Computed values

rhombohedral AsB5P3Sb in R3m by DFT-LDA → V/N 12.9 Å3/atom
rhombohedral ordered MgSe0.5Te0.5 in R-3m, under uniaxial strain of +1% in the [1-100] direction, other dimensions fixed by DFT (PBEsol) → min. optical phonon freq. at Γ (imag. as negative) 73.96 cm⁻¹
Y2NiGa in P4/mmm by DFT-LDA → V/N 19.6 Å3/atom
rhombohedral CdF6Pb in R-3 by HSE12s (remark: doubtful: it relaxed to a cell whose proportions differ from the given one's by over 8%) → V/N 18.4 Å3/atom
orthorhombic MgNiSc in Cmcm by HISS → computed bandgap energy 0.00 eV
RbIn2TlSe4 in P-6m2, -1% biaxial strain in the (10-10) plane by DSH+SOC → computed E_g (direct) 1.794 eV
orthorhombic PbSeTe3Zn3 in Pmm2, at the lattice parameters of PbCd3SeTe3 by r2SCAN meta-GGA → min. optical phonon freq. at Γ (imag. as negative) 38.37 cm⁻¹, average ε_∞ 8.064, n_avg (long-wavelength limit, mean over directions) 2.840
A15 V3Ga in Pm-3n, -3% biaxial strain in the (001) plane by DFT (PBEsol) → computed bandgap energy 0.00 eV; vs experiment: unstrained V3Ga (Pm-3n): band gap 0 eV (a metal, no gap)
rhombohedral Cd2HgS4Zn in R3m by PET-MAD-S 1.6 (machine-learned potential) → heat of formation -0.70 eV/atom
BiAlPAs in P-4m2 by HSE06 hybrid DFT → min. optical phonon freq. at Γ (imag. as negative) -90.45 cm⁻¹
MgCd2ZnSe4 in R3m by HSE06 hybrid DFT → computed bandgap energy 1.88 eV
rhombohedral BaLaO6RuSr in R3, +1.5% strain applied along the [11-20] axis by r²SCAN+rVV10 (remark: not the ground state) → largest single-site spin moment (m_max) 1.806 μ_B
trigonal Cu2GeLa6Se14Si in P3, -3.6% strain applied along the [1-100] axis by DFT (PBEsol) → elastic strain energy 8.098 meV atom⁻¹, longitudinal stress in uniaxial tension (+) or compression (−) -2.929 GPa
HgSb2Se2Cl2 in C2/m by optB88-vdW → compression modulus 30 GPa
trigonal CaTe3Y2 in P-3m1 by HSE06 hybrid DFT (remark: without LO-TO splitting) → maximum zone-center phonon frequency (no LO-TO splitting) 185 cm⁻¹
tetragonal MoRh2Ru4Ta in P4/mmm by r2SCAN meta-GGA → V/N 14.2 Å3/atom